Calculated properties

Compound & Symmetry & Case & Theory & Remark & Result & experiment \\
\hline
Sc2SbAs & R-3m & - & MACE-MPA-0 (machine-learned potential) & - & elastic stiffness coefficient c$_{44}$ 58.26 GPa; Voigt-Reuss-Hill Poisson ratio ν$_{VRH}$ 0.247; v$_{L}$ (polycrystal) 5.041 km/s; transverse acoustic velocity v$_{T}$ in polycrystalline form 2.921 km/s; θ$_{D}$^el 339.3 K & - \\
Ba$_{3}$LaAg$_{4}$ & P4/mmm & - & PET-OMat-S (machine-learned potential) & - & elastic stiffness coefficient c$_{44}$ 10.24 GPa; Voigt-Reuss-Hill Poisson ratio ν$_{VRH}$ 0.325; v$_{L}$ (polycrystal) 2.562 km/s; transverse acoustic velocity v$_{T}$ in polycrystalline form 1.305 km/s; θ$_{D}$^el 135.3 K & - \\
YNb$_{2}$Ru$_{3}$ & P4/mmm & - & MACE-MPA-0 (machine-learned potential) & - & elastic stiffness coefficient c$_{44}$ 42.42 GPa; Voigt-Reuss-Hill Poisson ratio ν$_{VRH}$ 0.349; v$_{L}$ (polycrystal) 4.973 km/s; transverse acoustic velocity v$_{T}$ in polycrystalline form 2.393 km/s; θ$_{D}$^el 308.2 K & - \\
Mn$_{6}$ZnGe & P$\bar{6}$m2 & - & MACE-MPA-0 (machine-learned potential) & - & elastic stiffness coefficient c$_{44}$ 47.97 GPa; Voigt-Reuss-Hill Poisson ratio ν$_{VRH}$ 0.243; v$_{L}$ (polycrystal) 4.741 km/s; transverse acoustic velocity v$_{T}$ in polycrystalline form 2.762 km/s; θ$_{D}$^el 396.4 K & - \\
Sc$_{4}$PtAuAg$_{6}$ & I4mm & - & PET-OMat-S (machine-learned potential) & - & elastic stiffness coefficient c$_{44}$ 47.82 GPa; Voigt-Reuss-Hill Poisson ratio ν$_{VRH}$ 0.327; v$_{L}$ (polycrystal) 4.007 km/s; transverse acoustic velocity v$_{T}$ in polycrystalline form 2.030 km/s; θ$_{D}$^el 255.1 K & - \\
CdZn7Se8 & P3m1 & - & MACE-MPA-0 (machine-learned potential) & - & elastic stiffness coefficient c$_{44}$ 19.48 GPa; Voigt-Reuss-Hill Poisson ratio ν$_{VRH}$ 0.315; v$_{L}$ (polycrystal) 4.130 km/s; transverse acoustic velocity v$_{T}$ in polycrystalline form 2.145 km/s; θ$_{D}$^el 246.1 K & - \\
RbAlBiH & P3m1 & - & MACE-MPA-0 (machine-learned potential) & - & elastic stiffness coefficient c$_{44}$ 9.74 GPa; Voigt-Reuss-Hill Poisson ratio ν$_{VRH}$ 0.302; v$_{L}$ (polycrystal) 2.684 km/s; transverse acoustic velocity v$_{T}$ in polycrystalline form 1.429 km/s; θ$_{D}$^el 155.0 K & - \\
Hf$_{3}$VCo$_{4}$ & P4/mmm & - & MACE-MPA-0 (machine-learned potential) & - & elastic stiffness coefficient c$_{44}$ 53.77 GPa; Voigt-Reuss-Hill Poisson ratio ν$_{VRH}$ 0.358; v$_{L}$ (polycrystal) 4.319 km/s; transverse acoustic velocity v$_{T}$ in polycrystalline form 2.030 km/s; θ$_{D}$^el 278.2 K & - \\
Hg$_{7}$Se$_{5}$Te$_{2}$ & R3m & - & Stillinger-Weber (force field) & - & elastic stiffness coefficient c$_{44}$ 15.51 GPa; Voigt-Reuss-Hill Poisson ratio ν$_{VRH}$ 0.344; v$_{L}$ (polycrystal) 2.919 km/s; transverse acoustic velocity v$_{T}$ in polycrystalline form 1.424 km/s; θ$_{D}$^el 153.9 K & - \\
Si$_{5}$GeSn$_{4}$ & R3m & - & PET-MAD-S 1.6 (machine-learned potential) & - & elastic stiffness coefficient c$_{44}$ 30.14 GPa; Voigt-Reuss-Hill Poisson ratio ν$_{VRH}$ 0.266; Vickers hardness H$_{V}$ from an empirical formula 5.075 GPa; v$_{L}$ (polycrystal) 4.907 km/s; transverse acoustic velocity v$_{T}$ in polycrystalline form 2.771 km/s; θ$_{D}$^el 309.4 K & - \\
ScRh$_{2}$NiB & P4/mmm & - & PET-OMat-S (machine-learned potential) & - & elastic stiffness coefficient c$_{44}$ 59.53 GPa; Voigt-Reuss-Hill Poisson ratio ν$_{VRH}$ 0.302; v$_{L}$ (polycrystal) 6.136 km/s; transverse acoustic velocity v$_{T}$ in polycrystalline form 3.267 km/s; θ$_{D}$^el 459.2 K & - \\
Zr$_{2}$PdMn$_{3}$Al$_{2}$ & P3m1 & - & MACE-MPA-0 (machine-learned potential) & - & elastic stiffness coefficient c$_{44}$ 44.33 GPa; Voigt-Reuss-Hill Poisson ratio ν$_{VRH}$ 0.312; v$_{L}$ (polycrystal) 4.438 km/s; transverse acoustic velocity v$_{T}$ in polycrystalline form 2.321 km/s; θ$_{D}$^el 303.2 K & - \\
Ti$_{3}$Fe$_{2}$Pt & P4/mmm & - & EAM (force field) & doubtful: it relaxed to a cell whose proportions differ from the given one's by over 8% & elastic stiffness coefficient c$_{44}$ 83.11 GPa; Voigt-Reuss-Hill Poisson ratio ν$_{VRH}$ 0.376; v$_{L}$ (polycrystal) 4.775 km/s; transverse acoustic velocity v$_{T}$ in polycrystalline form 2.131 km/s; θ$_{D}$^el 291.9 K & - \\
LuScO$_{3}$ & R3c & - & r2SCAN & - & elastic stiffness coefficient c$_{44}$ 84.98 GPa; Voigt-Reuss-Hill Poisson ratio ν$_{VRH}$ 0.293; v$_{L}$ (polycrystal) 6.286 km/s; transverse acoustic velocity v$_{T}$ in polycrystalline form 3.400 km/s; θ$_{D}$^el 486.4 K; max. Γ phonon freq. (computed cell) 642.0 cm^-1 & - \\
MgBeGe$_{2}$P$_{4}$ & I$\bar{4}$ & - & PET-OMat-S (machine-learned potential) & - & elastic stiffness coefficient c$_{44}$ 53.56 GPa; Voigt-Reuss-Hill Poisson ratio ν$_{VRH}$ 0.253; v$_{L}$ (polycrystal) 6.387 km/s; transverse acoustic velocity v$_{T}$ in polycrystalline form 3.672 km/s; θ$_{D}$^el 446.6 K & - \\
Fe$_{2}$CoPd & P$\bar{6}$m2 & - & MACE-MPA-0 (machine-learned potential) & - & elastic stiffness coefficient c$_{44}$ 29.79 GPa; Voigt-Reuss-Hill Poisson ratio ν$_{VRH}$ 0.373; v$_{L}$ (polycrystal) 4.868 km/s; transverse acoustic velocity v$_{T}$ in polycrystalline form 2.189 km/s; θ$_{D}$^el 313.0 K & - \\
GdKSe$_{2}$ & R$\bar{3}$m & - & MACE-MPA-0 (machine-learned potential) & - & elastic stiffness coefficient c$_{44}$ 18.10 GPa; Voigt-Reuss-Hill Poisson ratio ν$_{VRH}$ 0.231; v$_{L}$ (polycrystal) 3.546 km/s; transverse acoustic velocity v$_{T}$ in polycrystalline form 2.096 km/s; θ$_{D}$^el 221.6 K & - \\
Ba$_{2}$TiNbO$_{6}$ & P4/mmm & - & MACE-MPA-0 (machine-learned potential) & - & elastic stiffness coefficient c$_{44}$ 85.17 GPa; Voigt-Reuss-Hill Poisson ratio ν$_{VRH}$ 0.266; v$_{L}$ (polycrystal) 6.679 km/s; transverse acoustic velocity v$_{T}$ in polycrystalline form 3.771 km/s; θ$_{D}$^el 520.7 K & - \\
LiHfCoGe & F-43m & - & r2SCAN & - & elastic stiffness coefficient c$_{44}$ 105.7 GPa; Voigt-Reuss-Hill Poisson ratio ν$_{VRH}$ 0.252; v$_{L}$ (polycrystal) 5.247 km/s; transverse acoustic velocity v$_{T}$ in polycrystalline form 3.020 km/s; θ$_{D}$^el 420.6 K & - \\
L12 Ni$_{3}$Ge & - & - & HSE06 & - & elastic stiffness coefficient c$_{44}$ 115.3 GPa; Voigt-Reuss-Hill Poisson ratio ν$_{VRH}$ 0.312; v$_{L}$ (polycrystal) 5.950 km/s; transverse acoustic velocity v$_{T}$ in polycrystalline form 3.113 km/s; θ$_{D}$^el 466.3 K & C44 103 GPa (single crystal) \\
Ag3Pd3Sn2 & R3m & - & PET-MAD-S 1.6 (machine-learned potential) & - & elastic stiffness coefficient c$_{44}$ 20.80 GPa; Voigt-Reuss-Hill Poisson ratio ν$_{VRH}$ 0.413; v$_{L}$ (polycrystal) 3.652 km/s; transverse acoustic velocity v$_{T}$ in polycrystalline form 1.407 km/s; θ$_{D}$^el 183.7 K & - \\
Ru$_{3}$Zn$_{2}$Sn & P$\bar{3}$m1 & - & PET-OMat-S (machine-learned potential) & - & elastic stiffness coefficient c$_{44}$ 55.63 GPa; Voigt-Reuss-Hill Poisson ratio ν$_{VRH}$ 0.332; v$_{L}$ (polycrystal) 5.085 km/s; transverse acoustic velocity v$_{T}$ in polycrystalline form 2.549 km/s; θ$_{D}$^el 346.0 K & - \\
hexagonal-diamond Ge & - & - & PBEsol & - & elastic stiffness coefficient c$_{44}$ 38.31 GPa; Voigt-Reuss-Hill Poisson ratio ν$_{VRH}$ 0.216; Vickers hardness H$_{V}$ from an empirical formula 7.012 GPa; v$_{L}$ (polycrystal) 4.922 km/s; transverse acoustic velocity v$_{T}$ in polycrystalline form 2.962 km/s; θ$_{D}$^el 344.0 K & Ge (Fd-3m): microindentation hardness 7.644 GPa, longitudinal speed of sound 5400 m/s, or 5.4 km/s (low frequency), transverse speed of sound 3.18 km/s (298 K, quasi-isotropic); Ge (cubic, Fd-3m): Poisson's ratio 0.278; Ge (phase not stated): Debye temperature 374 K (listed as high-temperature value) \\
NbCo2Pt & P4/mmm & on the lattice of VCo2Pt & SevenNet-0 (machine-learned potential) & - & elastic stiffness coefficient c$_{44}$ 82.98 GPa; Voigt-Reuss-Hill Poisson ratio ν$_{VRH}$ 0.406; v$_{L}$ (polycrystal) 6.204 km/s; transverse acoustic velocity v$_{T}$ in polycrystalline form 2.464 km/s; θ$_{D}$^el 359.7 K & - \\